Computed values

r2SCAN predicts that Ba2PbSnO6 in P4/mmm (+1% uniaxial strain along [110]) has an average transverse strain of -0.220 %. SCAN predicts that Hf₄CP₄ in I4/mmm, No. 139 (remark: doubtful: it includes the strain energy of another functional's geometry) has a formation energy from the elements of -0.62 eV per atom. Measurements on unstrained V2O3 (R-3c) find a volume of 9.88 Å³/atom (diffraction). SevenNet-0 (machine-learned potential) predicts that corundum V2O3 in R-3c (+1.5% biaxial strain in the (0001) plane) (remark: doubtful: it relaxed to a cell whose proportions differ from the given one's by over 8%) has an atomic volume of 10.8 Å³ per atom. HSE06@PBE gives PbSrHfSnO₆ in Pmmm, No. 47 (P = 12 GPa) a theoretical smallest valence-to-conduction band gap at the same k-point of 4.839 eV. PBEsol predicts that ScTaO₄ in Cmc2₁, No. 36 (P = 5 GPa) (remark: doubtful) has a hole eff. mass (directional harmonic avg.) of 1.489 mₑ. PBEsol gives cubic BaTiO₃ (under biaxial strain of -2.4% in the (001) plane, other dimensions fixed) a total energy per atom referenced to zero strain of 21.82 meV/atom and an avg. in-plane stress (+ = tension) of -11.96 GPa. HSE06@PBE gives Hf₂ZrS₆ in P3̄m1, No. 164 (sheared by +4.5% between the [112̄0] and [11̄00] axes) a theoretical bandgap energy of 1.59 eV. PBE gives PbSiC₂ in P4̄m2, No. 115 (remark: doubtful) a relative permittivity ε_r (electronic contribution, averaged over directions) of 11.64. PBEsol gives Ag₃In₄ in I4/mmm, No. 139 (+1.5% strain applied along the [001] axis) an electronic density of states near the Fermi level (within about 0.2 eV) of 0.349 states/eV per atom. PBE predicts that SiGe in P2₁/m, No. 11 (ε_biax = +1.2% in the (001) plane) has a hole eff. mass (directional harmonic avg.) of 0.122 mₑ, a total energy per atom referenced to zero strain of 3.391 meV/atom and an avg. in-plane stress (+ = tension) of 2.024 GPa. r2SCAN predicts that B₆N₅As in Cm, No. 8 (P = 4 GPa) has an a-axis lattice constant of 10.04 Å, a lattice parameter b of 2.676 Å, a lattice constant c of 6.498 Å, a crystal density of 4.154 g/cm3, an average nearest-neighbour interatomic distance of 1.600 Å and a minimum first-shell coordination distance d_min of As of 1.853 Å. LDA predicts that TiNiSi₄ in F222, No. 22 has a theoretical bandgap energy of 0.00 eV. r2SCAN+rVV10 predicts that TaVSe₅ in Pm, No. 6 has a hole eff. mass (directional harmonic avg.) of 1.275 mₑ. PBEsol predicts that WC-type VN in P-6m2 (at 9 GPa) has a density of states at the Fermi energy of 0.136 states/eV per atom and an enthalpy difference with respect to the B1 phase of -212.7 meV/atom. r2SCAN predicts that SrPbCuO₃ in Imm2, No. 44 (P = 10 GPa) has an electronic density of states near the Fermi level (within about 0.2 eV) of 0.119 states/eV per atom. rev-vdW-DF2 gives SnGeBi2Te5 in R3m (-1.2% biaxial strain in the (0001) plane) an atomic volume of 32.6 Å³ per atom. PBEsol+D3(BJ) predicts that AlIn₂GaAs₄ in P4̄2m, No. 111 has a theoretical smallest valence-to-conduction band gap at the same k-point of 0.221 eV. r2SCAN+D3(BJ) predicts that Nb₂SSe₂Te in P3m1, No. 156 (P3m1 atomic arrangement with 31% mixed pairs) has an electronic density of states near the Fermi level (within about 0.4 eV) of 0.717 states/eV per atom and a total energy with respect to the P3m1 configuration with 8% unlike-atom pairs of 0.201 meV/atom. PBE gives Sr3Ru2O7 in I4/mmm (-0.75% biaxial strain in the (100) plane) an electronic density of states near the Fermi level (within about 0.4 eV) of 0.397 states/eV per atom, a spin polarization P close to the Fermi level of -26.09 %, a max. atomic spin moment m_s of 1.353 Bohr magnetons, a total energy per atom referenced to zero strain of 1.704 meV/atom and an avg. in-plane stress (+ = tension) of -2.461 GPa. GFN1-xTB (tight binding) gives GeSi2C3 in P63mc (-0.8% biaxial strain in the (11-20) plane) a hole eff. mass (directional harmonic avg.) of 1.128 mₑ, a total energy per atom referenced to zero strain of 1.977 meV/atom and an avg. in-plane stress (+ = tension) of -3.441 GPa. PBEsol gives GaAlCO in P3m1, No. 156 (+3.6% strain applied along the [0001] axis) an electronic density of states near the Fermi level (within about 0.2 eV) of 0.092 states/eV per atom, a total energy per atom referenced to zero strain of 3.244 meV/atom and an applied uniaxial stress (σ > 0 for tension) of 2.542 GPa. PBEsol predicts that ScIn₂AlO₆ in R3, No. 146 (R3 atomic arrangement with 58% mixed pairs) has a theoretical bandgap energy of 2.70 eV. PET-OMAD-S (machine-learned potential) gives ZnGeN₂ in R3m, No. 160 (under biaxial strain of +1.6% in the (0001) plane, other dimensions fixed) a lowest optical phonon frequency at Γ (imaginary shown as negative) of 120.7 cm^-1. PBE predicts that PdNi₃Ge₄ in Pm, No. 6 (-0.75% strain applied along the [001] axis) has an atomic volume of 14.6 Å³ per atom. PBE gives Nb₈AsP₇ in C2, No. 5 a formation energy from the elements of -0.99 eV per atom. In the lab, CrNbO4 (alloy, P42/mnm) shows a band gap of 2.39 eV (UV-vis diffuse reflectance). PW91 predicts that CrNbO₄ in Cmmm, No. 65 has a theoretical bandgap energy of 0.00 eV. In the lab, BN (hexagonal, AA' stacking, P63/mmc) shows a highest zone-centre phonon of 1366 cm⁻¹ (Raman spectroscopy). LDA predicts that BN in Fmm2, No. 42 (remark: without LO-TO splitting) has a maximum zone-center phonon frequency (no LO-TO splitting) of 1419 cm^-1. PBE gives Hf₃MoN₂ in Amm2, No. 38 an electronic density of states near the Fermi level (within about 0.2 eV) of 0.470 states/eV per atom. PBEsol gives Rb2O6IBr in R3m (+1% biaxial strain in the (10-10) plane) an atomic volume of 18.3 Å³ per atom. PBEsol predicts that GeSiO₄ in C222₁, No. 20 (ε_biax = +1% in the (010) plane) has a d_max from Si to its first coordination shell of 1.630 Å and an out-of-plane strain ε_⊥ for the (010) orientation of -0.239 %. Measurements on unstrained CsCl (Pm-3m) find a band gap of 8.2 eV. GW (G0W0@PBE) gives B1 CsCl (+1% strain applied along the [111] axis) a theoretical smallest valence-to-conduction band gap at the same k-point of 7.637 eV. PBE gives CrRuCN in R3m an atomic volume of 9.7 Å³ per atom.